HSE06@PBE run on HfZrO4 (P-4m2), +2.4% biaxial strain in the (001) plane, other dimensions held finished: theoretical VBM–CBM gap = 5.89 eV
r²SCAN run on TaVO4 (Pmn21, #31), in the TaNbO4 lattice finished: theoretical VBM–CBM gap = 0.00 eV
HSE12 run on YZrSbO6 (P312) finished: theoretical VBM–CBM gap = 5.60 eV
r²SCAN run on Sn4ZnTe5 (I4/mmm, #139) finished: theoretical VBM–CBM gap = 0.00 eV
OFR2 run on LaIrSi (P213) finished: theoretical VBM–CBM gap = 0.00 eV [measured: band gap = 0 eV (LaIrSi (ZrOS) type, a metal, no gap)]
AM05 run on Ni4S (P-421c) finished: theoretical VBM–CBM gap = 0.00 eV
r2SCAN+D3(BJ) run on elemental nitrogen (C2221, #20), at 2 gigapascals finished: theoretical VBM–CBM gap = 7.17 eV [measured: N2 (Pa-3): optical gap = 8.5 eV (film, 6 K, VUV absorption)]
r²SCAN run on NaPb2GaO4 (I-42m, #121), in the NaCd2GaO4 lattice finished: theoretical VBM–CBM gap = 1.19 eV
r²SCAN run on CoNiCu4Al4 (Cm), at 1.5 GPa finished: theoretical VBM–CBM gap = 0.00 eV
B1WC run on SbS2 (C2/m, #12), relaxed from C2 finished: theoretical VBM–CBM gap = 1.77 eV
PBEsol+D3(BJ) run on ordered Mg0.5Cd0.25Zn0.25S (P3m1, #156) finished: theoretical VBM–CBM gap = 1.79 eV
CAM-B3LYP run on Sn2Cd2S3Se (Pmm2) finished: theoretical VBM–CBM gap = 3.60 eV
HSE run on HfNb2Si2C5 (P3m1, #156) finished: theoretical VBM–CBM gap = 0.00 eV
vdW-DF-C09 run on ordered In0.5Al0.5Sb0.5As0.5 (Pmm2, #25) finished: theoretical VBM–CBM gap = 0.30 eV
HSE run on MgSnSe2 (C2/m, #12) finished: theoretical VBM–CBM gap = 0.57 eV
HSE run on La3Cu2Sn4 (C2/m, #12), in the La3Au2Sn4 lattice finished: theoretical VBM–CBM gap = 0.00 eV